DFT results

[PBE+D3(BJ)] SiO2 [Pna21], (100) surface, 5.1 Å film: calculated VBM–CBM gap = 5.67 eV [observed: bulk SiO2 (phase not stated): band gap 9.0 eV (indirect)]
[DFT (PBE)] NaBiS2 [Fdd2]: calculated VBM–CBM gap = 0.96 eV [observed: NaBiS2 (alloy, Fm-3m): band gap 1.4 eV (nanostructure, optical absorption)]